## 2H-Ag(0001), thickness t = 7.1 Å
r²SCAN results
remark: doubtful: the k-mesh, or the interpolation on it, may be too coarse
work function: 4.43 eV
experiment: Ag (phase not stated): work function = 4.64 eV (one particular crystal face)

## Ba1 Cu1 O3 Sr1(010) (Imm2), thickness t = 6.0 Å
PBEsol results
work function: 3.26 eV

## PdCoO2 delafossite(11-20), thickness t = 4.2 Å
PBEsol results
work function: 4.75 eV
experiment: PdCoO2 (R-3m): work function = 7.8 eV (single crystal, (0001) face, scanning tunnelling microscopy)

## Ir4 Pd1(100) (C2/m), thickness t = 11.9 Å
PBE results
work function: 5.33 eV

## Ge1 Rh1, (100) thin film, around 9 angstroms thick, outermost germanium swapped out for arsenic
PBEsol results
work function: 4.84 eV

## alpha-As(11-20), thickness t = 5.7 Å
PBEsol results
work function: 4.79 eV
experiment: As (R-3m): work function = 4.79 eV (photoelectric)

## Ag1 In1(11-20) (P-6m2), thickness t = 6.5 Å
PBE results
work function: 4.07 eV

## Pt3Se2Te4 (Cm), (010) surface, 7.9 Å film
PBE results
work function: 4.80 eV

## Cr1 S3 Sb1 (P3m1), two-dimensional crystal, layer number N = 1
LDA results
remark: doubtful
work function: 5.31 eV

## N2 Ta1 W1(11-20) (P3m1), thickness t = 9.1 Å
PBEsol results
work function: 4.25 eV

## Al3 Pt2(0001) (P-3m1), thickness t = 10.5 Å
optB86b-vdW results
work function: 4.25 eV

## bcc Fe(001) (Im-3m), thickness t = 7.1 Å
PBE results
work function: 3.84 eV
experiment: work function = 4.68 eV (bcc, single crystal, (001) face)

## α-NiS(11-20) (P63/mmc), thickness t = 8.5 Å
r2SCAN+rVV10 results
work function: 5.16 eV

## hcp Ni(0001) (P63/mmc), thickness t = 16.3 Å
PBE results
work function: 5.08 eV
experiment: Ni (Fm-3m): work function = 5.35 eV

## In1 S1 Se2 Y1, point defect Ca_{Y} in a sheet, 14.3% Ca doping
WC results
remark: doubtful
work function: 7.06 eV

## Al4 Pt1 Zn1(100) (I422), thickness t = 6.1 Å
PBE results
work function: 4.39 eV

## As2 Ca1 Co1 Ni1(100) (I-4m2), thickness t = 6.0 Å
PBEsol results
work function: 4.04 eV

## Cu3 Ni1(110) (Pmmm), thickness t = 6.2 Å
PBEsol results
work function: 4.89 eV

## Ni2SeS (P-6m2), (11-20) surface, 7.1 Å film
PBE results
work function: 4.84 eV

## ZrSn2S6, P substituting for S (next to 1 Sn and 2 Zr) in a sheet, 5.56% P
PBEsol results
remark: doubtful
work function: 6.17 eV

## Hf1 S2 Te2 Zr1, point defect V_{Te}^0 (next to 1 Hf and 2 Zr) in a sheet, periodic cell with 36 atoms
PBE results
remark: doubtful
work function: 4.57 eV

## Cl6 Fe1 Ga1 (R3), two-dimensional crystal, 2-layer
LDA results
remark: doubtful
work function: 6.34 eV

## C1 N2 Ta3(010) (Amm2), thickness t = 4.5 Å
WC results
work function: 4.34 eV

## O2 Ti3(10-11) (R-3c), thickness t = 4.2 Å
PBEsol results
work function: 3.04 eV

## As1 Pt1(11-20) (P63/mmc), thickness t = 3.9 Å
PBEsol results
work function: 4.39 eV

## L12 MnPt3(111), thickness t = 4.5 Å
PW91 results
work function: 5.22 eV

## S2 Ti1 (P-3m1), two-dimensional crystal, 5-layer
PBE+D3(BJ) results
work function: 5.83 eV

## ordered Sn0.5Ge0.5(10-10) (P-3m1), H-terminated 11.1 Å slab
rev-vdW-DF2 results
work function: 4.11 eV

## Au1 Cu1 Sn2(11-20) (P-6m2), thickness t = 10.6 Å
PBEsol results
work function: 4.39 eV

## TiGeSi (C2/c), (001) surface, 8.7 Å film
r²SCAN results
work function: 3.78 eV

## FeB-type TiSi(001) (Pnma), thickness t = 5.0 Å
PBE results
work function: 4.30 eV

## Co1 Hf1 Ni1 Si2(100) (P4/nmm), thickness t = 3.7 Å
r²SCAN results
work function: 4.70 eV